Compound; Space group; Case; Method; Remark; Result; observed
CaRu2GeAs; I4mm, no. 107; -; LDA; -; density of states within about 0.2 eV of the Fermi energy 0.545 states/eV per atom; -
CaMgAu2Al; I-4m2; -; r2SCAN+SOC; -; theoretical VBM–CBM gap 0.0 eV; -
Ba4BiTeSBr; I-4m2, no. 119; -; MACE-MPA-0 (machine-learned potential); without LO-TO splitting; highest optical phonon frequency at Γ 158 cm-1; -
Cd6SSe4Te; P3m1; -; mTASK; -; harmonic mean of the directional hole effective masses 0.404 m0; -
KBeSb; P-6m2, no. 187; -; r2SCAN; -; V/N 28 Å3/atom; -
TaWMo2As4; Pmm2, no. 25; on the lattice of TaWMo2P4; PBEsol; -; intrinsic resistivity at 300 K 17 μΩ-cm; -
CaYCuGa; F-43m, no. 216; -; PBEsol; -; Debye temperature from elastic constants 296.8 K; -
InAl3N4; P3m1, no. 156; +1.6% biaxial strain in the (0001) plane; PBEsol; -; V/N 12 Å3/atom; -
FrCsPb2F6; Fm-3m, no. 225; -; B3LYP; without LO-TO splitting; highest optical phonon frequency at Γ 404 cm-1; -
W3Ta; Pmm2, no. 25; -; r2SCAN+rVV10+SOC; -; ΔE_f 0.1 eV per atom; -
MnCoPtNi; Pmmm; -0.75% biaxial strain in the (001) plane; LDA; -; net magnetic moment μ 1.3 μ_B/atom; -
Sc5Co4Pt; P4/mmm, no. 123; -; r2SCAN; -; "density of states within about 0.2 eV of the Fermi energy 0.378 states/eV per atom; spin polarization ratio near the Fermi energy 32.28 %; largest single-site spin moment (m_max) 1.202 Bohr magnetons"; -
AgCuHgGeSe4; I-4; -; HISS; -; effective mass of electrons 0.09 m0; -
Sc3BiSe4Te2; Cm, no. 8; -; optB88-vdW; doubtful: it includes the strain energy of another functional's geometry; ΔE_f -1.3 eV per atom; -
K2NaCuF6; Fm-3m; -; r2SCAN; -; frequency of the lowest Γ-point optical mode (negative values denote imaginary frequencies) 36.44 cm-1; -
Fe4Si3Ge; Im-3m, no. 229; -; PBEsol; -; "transverse elastic wave velocity in the polycrystal 3.694 km s⁻¹; Debye temperature from elastic constants 561.2 K"; -
TaNO; I41md; -4.5% biaxial strain in the (001) plane, other dimensions held; r2SCAN; -; theoretical direct gap E_g,dir 2.525 eV; unstrained TaNO (C2/m): smallest direct gap = 2.59 eV (powder, optical)
In3Al2P3As2; R3m, no. 160; at 1.5 GPa; HISS; -; theoretical VBM–CBM gap 1.9 eV; -
YCr2SiP; I4mm; -; PBEsol; not the ground state; "stiffness matrix element C13 109.6 GPa; stiffness matrix element C33 261.4 GPa; stiffness matrix element C44 95.02 GPa; largest single-site spin moment (m_max) 0.864 Bohr magnetons; Poisson's ratio (Voigt–Reuss–Hill average) 0.297; aggregate compressional wave velocity V_P 6.641 km s⁻¹"; -
CaH2CdO2Cl2; P3m1; -; PBEsol; -; static relative permittivity 8; -
Ti3TeS5; Cm, no. 8; -; rVV10; -; ΔE_f -1.2 eV per atom; -
Ga4AsPSb2; I-4, no. 82; -; HSE12; -; V/N 25 Å3/atom; -
Ti2Pt2GeC; R3m, no. 160; -; rev-vdW-DF2; -; V/N 16 Å3/atom; -
CdInGaSe2Te2; C2, no. 5; at 3 GPa; SOGGA11; -; theoretical VBM–CBM gap 1.5 eV; -
Y2In2AlN5; R-3m, no. 166; -; MACE-MPA-0 (machine-learned potential); without LO-TO splitting; highest optical phonon frequency at Γ 579 cm-1; -
Ta2MoZn; P4/mmm; -; HSE06; -; frequency of the lowest Γ-point optical mode (negative values denote imaginary frequencies) 107.8 cm-1; -
GaAlNAs; P222_1, no. 17; +2% biaxial strain in the (010) plane; PBEsol; -; "elastic strain energy 5.213 meV/atom; mean in-plane stress σ_∥ (positive = tensile) 2.501 GPa"; -
Sc2ZnSi2; P4/mbm, no. 127; -; r2SCAN+rVV10; -; ΔE_f -0.7 eV per atom; -
HfWSi; P4/nmm, no. 129; -; PBEsol; -; "density of states within about 0.4 eV of the Fermi energy 0.556 states/eV per atom; maximum zone-centre vibrational frequency of the computational cell 375.1 cm-1"; -
YScIn2N4; P4mm, no. 99; -1% biaxial strain in the (001) plane; SevenNet-l3i5+D3(BJ) (machine-learned potential); without LO-TO splitting; highest optical phonon frequency at Γ 581 cm-1; -
LuZnGa5; P4/mmm, no. 123; -; HSE06; -; theoretical VBM–CBM gap 0.0 eV; -
Sc3Ru2Cd; P4/mmm, no. 123; -; rev-vdW-DF2; doubtful; density of states within about 0.2 eV of the Fermi energy 0.665 states/eV per atom; -